Simulation summary

Formula & Space group & Case & Method & Remark & Result & experiment \\
\hline
HgTe (mercury(II) telluride) & P4₂/mnm, #136 & under biaxial strain of +1.5% in the (001) plane, other dimensions fixed & PBEsol & without LO-TO splitting & top zone-centre optical mode 131 cm^-1 & HgTe (zinc blende, F-43m): highest zone-centre phonon = 116 cm⁻¹ (film, 1.5 K, resonant Raman scattering) \\
YbPdLi4 & F-43m & - & MACE-MPA-0 (machine-learned potential) & without LO-TO splitting & top zone-centre optical mode 573 cm^-1 & - \\
Br4 Rb1 S1 Ta1 & C2, #5 & - & rVV10 & - & formation energy from the elements -1.4 eV atom⁻¹ & - \\
C1 Si2 Sr1 Ta2 & P4/mmm, #123 & - & PBEsol & - & bulk modulus K 145 GPa & - \\
MgLaNi2As2 & P-3m1 & - & PBEsol & - & c33 149.5 GPa; c44 56.99 GPa; directionally averaged bare plasma frequency 3.827 eV; basal-plane Drude plasma energy ħω_p 3.644 eV; Drude plasma frequency for light polarized along c 4.170 eV; product of resistivity and electron mean free path, averaged over directions 15.97 10⁻¹⁶ Ω m² & - \\
Zr-Nb compound Zr₂Nb & Cmcm, #63 & - & HSEsol & - & average DOS within approximately ±0.4 eV of the Fermi level 0.868 states/eV per atom & - \\
La-Mg-Ag compound LaMg₂Ag₄ & I4/mmm, #139 & - & r²SCAN+rVV10 & - & volume 21 Å^3/atom & - \\
beryllium cadmium mercury telluride (BeCd₂Hg₂Te₅) & P1, #1 & - & PET-OMat-S (machine-learned potential) & - & bulk modulus K 37 GPa & - \\
SrIrZn & P-6m2 & - & PBEsol & - & product of resistivity and electron mean free path, averaged over directions 18.54 10⁻¹⁶ Ω m²; product of resistivity and electron mean free path in the ab plane 14.50 10⁻¹⁶ Ω m²; ρ0 × λ (∥ c) 41.88 10⁻¹⁶ Ω m²; Hill-averaged Poisson ratio 0.319; longitudinal wave velocity of the polycrystalline aggregate 3.647 km/s; polycrystalline transverse sound velocity 1.879 km/s & - \\
cadmium mercury zinc sulfide (Cd₂HgZnS₄) & P4̄m2, #115 & - & Stillinger-Weber (force field) & - & c44 32.96 GPa; Hill-averaged Poisson ratio 0.298; longitudinal wave velocity of the polycrystalline aggregate 4.522 km/s; polycrystalline transverse sound velocity 2.424 km/s; Debye temperature from elastic constants 281.2 K & - \\
scandium indium nitride (ScInN₂) & Pmmn, #59 & - & PBEsol & - & lowest zone-center optical phonon frequency (negative if imaginary) 113.1 cm^-1; mean high-frequency relative permittivity 9.271; lattice thermal conductivity at 300 K, averaged over x, y and z 11.39 W/m-K; average lattice thermal conductivity of the isotopically pure crystal at 300 K 11.40 W/m-K; isotropically averaged refractive index n(λ → ∞) 3.045 & - \\
calcium palladium bismuth oxide (CaPdBi₂O₆) & R3, #146 & - & r2SCAN & - & lowest zone-center optical phonon frequency (negative if imaginary) 65.88 cm^-1; mean high-frequency relative permittivity 6.761; isotropically averaged refractive index n(λ → ∞) 2.600 & - \\
strontium gold arsenide (Sr₂AuAs) & R3m, #160 & - & PBEsol & - & volume 32 Å^3/atom & - \\
calcium strontium germanide (CaSrGe) & F4̄3m, #216 & - & PBEsol & - & formation energy from the elements -0.6 eV atom⁻¹ & - \\
Cu2 Se2 Si1 Te2 Zn1 & Fmm2, #42 & -1% uniaxial deformation along [001] & PBEsol & without LO-TO splitting & top zone-centre optical mode 367 cm^-1 & - \\
orthorhombic magnesium silicon nitride & - & (001) biaxial strain, ε = +1.6% & PBEsol & - & strain-induced change in total energy 6.488 meV per atom; average in-plane stress (tensile positive) 5.940 GPa & - \\
CaAl2As2 & R-3m & - & SevenNet-0 (machine-learned potential) & without LO-TO splitting & top zone-centre optical mode 379 cm^-1 & - \\
iron gallium nitride (Fe₃GaN) & Pm3̄m, #221 & - & PBEsol & - & Hill-averaged Poisson ratio 0.268; longitudinal wave velocity of the polycrystalline aggregate 7.590 km/s; polycrystalline transverse sound velocity 4.270 km/s; Debye temperature from elastic constants 656.9 K & - \\
Cd2B & P-3m1 & - & HSE06 & - & bulk modulus K 85 GPa & - \\
FeS & P4/nmm & -2% uniaxial strain along [100] & LDA & - & lowest zone-center optical phonon frequency (negative if imaginary) 256.5 cm^-1 & - \\
indium hafnium oxide (In₄HfO₈) & C2/m, #12 & - & MACE-MPA-0 (machine-learned potential) & - & formation energy from the elements -2.1 eV atom⁻¹ & - \\
Rh-Cd compound Rh₅Cd & P4/mmm, #123 & - & HSE06 & - & c33 338.2 GPa; c44 119.0 GPa; Hill-averaged Poisson ratio 0.289; longitudinal wave velocity of the polycrystalline aggregate 5.585 km/s; polycrystalline transverse sound velocity 3.042 km/s; Debye temperature from elastic constants 415.3 K & - \\
gallium aluminum phosphide (GaAlP₂) & R3m, #160 & (0001) biaxial strain, ε = -0.75% & PBEsol & - & lowest zone-center optical phonon frequency (negative if imaginary) 89.05 cm^-1 & - \\
molybdenum tungsten nitride (Mo₃WN₄) & P6̄m2, #187 & - & LDA & - & average DOS within approximately ±0.4 eV of the Fermi level 0.531 states/eV per atom & - \\